Simulation summary

orthorhombic WBi2O6 (Aea2), biaxially strained by +2% in the (100) plane, cell otherwise fixed by DD-RSH-CAM -> calculated bandgap 4.44 eV
rhombohedral ZnCd2MgTe4 (R3m) by DFT (PBEsol) -> atomic volume 32.4 A^3/atom
orthorhombic Al2Se3 (Pna21), -0.8% axial strain in the [100] direction by DFT (PBEsol) -> atomic volume 21.4 A^3/atom; vs lab value: unstrained Al2Se3 (Cc): volume 24.63 Å³/atom (diffraction)
orthorhombic ScHSSe (Cmc21) by r2SCAN+D3(BJ) -> unit cell dimension a 3.814 Å, lattice parameter b 17.80 Å, c 5.074 Å, ρ 3.027 g cm⁻³, nearest-neighbor distance averaged over all atoms 2.005 Å, smallest first-neighbour distance of sulfur 2.539 Å
tetragonal Sn3InY12 (P4/mmm) by SevenNet-0 (machine-learned potential) -> bulk modulus K 51 GPa
monoclinic Cu2LuYTe4 (P2/m) by WC -> calculated bandgap 0.17 eV
TaCuSi (P63/mmc), on the lattice of HfCuSi by hybrid DFT (HSE06) -> bulk modulus K 132 GPa
tetragonal OsTaTi2 (P4/mmm) by DFT (r2SCAN) -> ρ 12.06 g cm⁻³, nearest-neighbor distance averaged over all atoms 2.711 Å, unit cell dimension a 3.081 Å, c 6.771 Å, mean bond length between the Os site and its 8 nearest neighbours 2.659 Å
orthorhombic NiPt5Fe6 (Immm), biaxially strained by +2% in the (100) plane, cell otherwise fixed by DFT (r2SCAN) -> calculated bandgap 0.00 eV
hexagonal SrKGeO3F (P-6m2) by DFT (LDA) (remark: doubtful: it includes the strain energy of another functional's geometry) -> formation energy from the elements -2.35 eV atom⁻¹
hexagonal Ga2Ag3Sr (P6/mmm) by PET-OMat-S (machine-learned potential) -> bulk modulus K 58 GPa
tetragonal GaFe6Ta (P4/mmm) by PET-OMat-S (machine-learned potential) -> formation energy from the elements -0.07 eV atom⁻¹
trigonal PbLiRbF6 (P312) by PET-MAD-S 1.6 (machine-learned potential) -> frequency of the lowest Γ-point optical mode (negative values denote imaginary frequencies) 66.82 cm^-1
tetragonal NbTaS (P4mm) by N12-SX -> calculated bandgap 0.00 eV
trigonal SnMgCa2BaSiO8 (P3) by DFT (PBEsol) -> atomic volume 13.3 A^3/atom
cubic NbCsCl6 (F-43m) by RS-DDH -> calculated minimum direct band gap 5.294 eV